Calculated properties

According to PBE, KYTi2O6 [No. 38] has a formation energy per atom of -3.01 eV per atom.
According to r2SCAN, Pb2MgSSe2 [Immm] (+2% biaxial strain in the (010) plane) has a theoretical band gap of 0.99 eV.
At the MACE-MPA-0 (machine-learned potential) level, InVCSn [No. 156] (1.5 GPa) shows a cell volume per atom of 19.3 Å3/atom.
According to PBEsol, ZrTaSi2 [No. 11] has a cell volume per atom of 16.1 Å3/atom.
At the PBEsol level, bcc Cs shows an a-axis length of 6.006 Å, a ρ of 2.037 g/cm³ and an average nearest-neighbour interatomic distance of 5.202 Å. As measured, it has a = 6.05 Å (50 K) and a density of 1.93 g/cm³ (approximate).
At the PBE level, perovskite-type YRh3B shows a D(E) averaged from about 0.2 eV below to about 0.2 eV above E_F of 0.720 states/eV per atom, a polarization-averaged intraband plasma energy of 3.708 eV and an orientationally averaged ρλ figure of merit of 11.97 10⁻¹⁶ Ω m².
At the PET-MAD-S 1.6 (machine-learned potential) level, CoZr3Ni2Si3 [No. 156] ((0001) plane strained biaxially by -3%, remaining dimensions unchanged) shows an E_strained − E_unstrained of 30.74 meV per atom and an average in-plane stress (tensile positive) of -10.47 GPa.
According to PBEsol, W6Mo [No. 69] (uniaxially strained by -0.75% along [010]) has a cell volume per atom of 15.6 Å3/atom.